{"formula": "Ni5PbAs", "sg": "P4/mmm", "case": "with the lattice vectors of Ni5GeAs", "xc": "OFR2", "electronic density of states near the Fermi level (within about 0.2 eV) [states/eV per atom]": 0.577}
{"formula": "Sc2Cu2Ga", "sg": "P4/mbm", "xc": "r2SCAN", "heat of formation [eV atom⁻¹]": -0.41}
{"formula": "VW2Pd12", "sg": "I4/m", "xc": "r2SCAN", "calculated VBM–CBM gap [eV]": 0.00}
{"formula": "CuSiP2", "sg": "Ima2", "xc": "MACE-MPA-0 (machine-learned potential)", "compression modulus [GPa]": 90}
{"formula": "Cd2SnSiAs4", "sg": "Aem2", "xc": "PET-OMAD-S (machine-learned potential)", "heat of formation [eV atom⁻¹]": -0.07}
{"formula": "zinc nitride", "sg": "C2/m", "xc": "PBEsol", "atomic volume [Å3/atom]": 10.8}
{"formula": "manganese disulfide", "sg": "P-3m1", "case": "(0001)-plane biaxial strain: +3.6%", "xc": "LDA", "calculated VBM–CBM gap [eV]": 0.00, "lab value": "unstrained MnS2 (Pa-3): band gap 2.0 eV (approximate value quoted from Zhou et al.)"}
{"formula": "YRh2GeP", "sg": "I4mm", "xc": "MACE-MPA-0 (machine-learned potential)", "Hill shear modulus [GPa]": 58.87, "Hill-averaged Young's modulus [GPa]": 154.9, "C11 [GPa]": 239.3, "C12 [GPa]": 89.22, "C13 [GPa]": 103.0, "C33 [GPa]": 197.2}
{"formula": "Pd8Cu", "sg": "I4/mmm", "xc": "MACE-MPA-0 (machine-learned potential)", "C44 [GPa]": 76.98, "Voigt-Reuss-Hill Poisson ratio ν_VRH": 0.348, "longitudinal sound speed in the polycrystalline material [km/s]": 4.325, "transverse acoustic velocity vT in polycrystalline form [km/s]": 2.086, "Debye temperature from elastic constants [K]": 282.1}
{"formula": "Cs2KRbS6", "sg": "Cm", "xc": "r2SCAN", "direction-averaged hole mass mh (harmonic mean) [mₑ]": 3.286, "Hill shear modulus [GPa]": 8.33, "Hill-averaged Young's modulus [GPa]": 21.33, "Voigt-Reuss-Hill Poisson ratio ν_VRH": 0.280, "longitudinal sound speed in the polycrystalline material [km/s]": 2.996}
{"formula": "Ti2WMoCo8", "sg": "P3m1", "xc": "PBEsol", "electronic density of states near the Fermi level (within about 0.4 eV) [states/eV per atom]": 1.428, "near-EF spin polarization [%]": -12.17, "max. atomic spin moment ms [μB]": 0.791}
{"formula": "LiGaSnSe4", "sg": "Aem2", "xc": "vdW-DF-cx", "calculated VBM–CBM gap [eV]": 0.93}
{"formula": "BaCu2O3", "sg": "Cmmm", "case": "(001) plane strained biaxially by +1%, remaining dimensions unchanged", "xc": "PBEsol+DMFT", "largest long-lived d-shell local moment in the paramagnetic state [μB]": 0.801, "largest instantaneous d-shell moment m_inst [μB]": 0.924}
{"formula": "Sc4FeAl3", "sg": "P4/mmm", "xc": "PET-OMat-S (machine-learned potential)", "atomic volume [Å3/atom]": 18.4}
{"formula": "LaAu3O4", "sg": "Pm-3n", "xc": "TM", "electronic density of states near the Fermi level (within about 0.4 eV) [states/eV per atom]": 0.308}
{"formula": "CoV", "sg": "Pm-3m", "xc": "r²SCAN+SOC", "magnetization M [Bohr magnetons per atom]": 0.99}